## monoclinic CsGeI$_2$Br in C2
PET-OMat-S (machine-learned potential) results
highest Γ-point phonon frequency of the simulation cell: 134.7 cm^-1
E − E(Pmmm ordering): 7.007 meV atom⁻¹

## trigonal Co$_3$Cu$_4$Pt in P3m1
GGA-PBEsol results
magnetic moment: 0.60 μB/atom

## Ga2PAs in P3m1, +1.5% shear strain between [11-20] and [1-100]
GGA-PBEsol results
hole eff. mass (directional harmonic avg.): 0.166 m₀
ΔE vs. the undeformed cell: 0.727 meV atom⁻¹
shear component of the stress tensor: 0.726 GPa

## orthorhombic Ba$_2$ZrTiO$_6$ in Amm2
PET-MAD-S 1.6+D3(BJ) (machine-learned potential) results
lowest optical-branch frequency at the BZ center (negative for an imaginary mode): 93.04 cm^-1

## ScBi2FeO6 in R3, +1.2% uniaxial strain along [0001]
PBEsol+U results
magnetic moment: 0.50 μB/atom

## tetragonal Ti$_6$InAlC$_2$ in P4/mmm
GGA-PBEsol results
average DOS within approximately ±0.2 eV of the Fermi level: 0.615 states/eV per atom

## orthorhombic V$_3$B$_4$ in Immm, (001) biaxial strain, ε = -0.8%
GGA-PBEsol results
maximum first-shell B–neighbour separation r$_{max}$: 1.745 angstrom
ε$_⊥$ (normal to the (001) plane): 0.301 %

## BaSrTi2O6 in Fm-3m
GLLB-SC results
computed min. direct gap: 3.745 eV
expt.: BaSrTi2O6 (alloy, Pm-3m): smallest direct gap 3.96 eV (film, optical transmittance)